Calculated properties

crystal  symmetry  case  method  calculated Eg [eV]  experiment
Cs2PbCdF6  Fm-3m  -  HSE  5.2  -
Sr₃Al₂Si₃  P6̄2m, hexagonal  -  r²SCAN  0.0  -
(H3O)2Ca(SO4)2  P-1  -  an optimally tuned hybrid  10.2  -
TaMn₂  Fd3̄m, cubic  nonmagnetic calculation  GGA-PBE  0.0  -
SrMg(CO3)2  R-3  -  HSE  7.1  -
hydridosilsesquioxane  R3̄, rhombohedral  -  HSE  8.1  -
Rb2PtP2  Cmcm  -  HSE  1.6  -
paraelectric lithium metaniobate  -  -  HSE  4.0  LiNbO3 (R3c): band gap = 4.0 eV (approximate value)
RbCo₂GeO₆  P312, trigonal  -  r²SCAN+rVV10  0.4  -
CsPbBiF₆  P3m1, trigonal  -  PBE0  6.1  -
1T-titanium(IV) telluride  -  -  rev-vdW-DF2  0.0  band gap = 0 eV (metallic, no gap)
Ti₂Ni₂In  P4₂/mnm, tetragonal  -  r²SCAN  0.0  -
LiBeNbO3  P3m1  no spin  r²SCAN  2.2  -
Pt₄Se₃Cl₂  Pmmm, orthorhombic  -  r²SCAN+rVV10  0.3  -
Cs₂Te₃  Cmc2₁, orthorhombic  -  HSE  1.2  -
Nb₂V₃Si₃  Ibam, orthorhombic  -  r²SCAN  0.0  -
LiCoPdF6  P-31c  -  r²SCAN  0.6  -
La₃ScSe₆  R3̄c, rhombohedral  -  HSE  1.8  -
CaV₂O₄  P2₁/c, monoclinic  -  r²SCAN+U  1.4  CaV2O4 (calcium ferrite type, Pnma): optical gap = 0.07 eV (polycrystal, optical conductivity)
Tl2SiXeF6  I4/mmm  -  HSE  5.6  -
Cs₂LiScBr₆  P3̄m1, trigonal  -  HSE  4.5  -
Li₂MgS₂  P6₃mc, hexagonal  -  DD-r²SCANH  5.8  -
BaO  Cmcm  -  r²SCAN  2.4  BaO (Fm-3m): band gap = 3.95 eV
K₂CuMnF₈  P4/m, tetragonal  -  r²SCAN  0.8  -